Computed values

compound & symmetry & system & observed & theory & remark & result \\
\hline
SrIn2I4 & C2/m, No. 12 & external pressure of 4 GPa & - & HSE & - & calculated lowest direct band-gap energy E_dir 2.225 eV \\
orthorhombic silicon diselenide & - & - & volume = 28.28 Å³/atom (diffraction) & rev-vdW-DF2 & - & volume 27.7 Å^3/atom \\
rock-salt barium oxide & Fm-3m, No. 225 & (001) biaxial strain, ε = +2.4% & - & optB88-vdW & - & volume 22.9 Å^3/atom \\
post-perovskite MgGeO3 & Cmcm & - & MgGeO3 (C2/c): volume = 10.88 Å³/atom (293 K, diffraction) & rigid-ion Morse (force field) & - & volume 9.4 Å^3/atom \\
Hf3NbC2N2 & Cmmm & - & - & LDA & - & density of states within about 0.2 eV of the Fermi energy 0.291 states/eV per atom \\
CsNO3 (cesium nitrate) & Pmmn, No. 59 & (100) biaxial strain, ε = -1% & - & r²SCAN & - & calculated Eg 3.73 eV \\
Na2CdOTe & P4/mmm & - & - & GGA-PBEsol & - & elastic stiffness c44 35.77 GPa; Hill-averaged Poisson ratio 0.263; aggregate compressional wave velocity VP 4.161 km/s; vt (polycrystal) 2.358 km/s; ΘD (elastic) 291.5 K \\
Sc3C & R-3c, No. 167 & in the unit cell of Sc3O & - & AM05 & - & calculated Eg 0.00 eV \\
InB4Sb5 & Imm2 & - & - & GGA-PBEsol & - & formation energy 0.41 eV/atom \\
Ba2SrV2O8 & R-3m, No. 166 & - & - & PET-OMat-S+D3(BJ) (machine-learned potential) & - & volume 15.8 Å^3/atom \\
CoZn & Pm-3m, No. 221 & - & - & HISS & doubtful; without LO-TO splitting & highest phonon wavenumber at q = 0 (without LO–TO splitting) 210 cm-1 \\
Ga4As2BiP & I-4 & +0.8% biaxial strain in the (110) plane & - & PET-OMat-S (machine-learned potential) & - & lowest zone-center optical phonon frequency (negative if imaginary) 61.55 cm-1 \\